Calculated properties

crystal	symmetry	case	theory	average volume per atom [Å^3/atom]	lab value
Au1 K5 O2 S1	No. 123	-	HSE03+SOC	27.8	-
L12 PdCu3	No. 221	under 4.5 GPa pressure	DFT (PBEsol)	12.0	PdCu3 (Pm-3m) at ambient pressure: volume 12.56 Å³/atom (diffraction)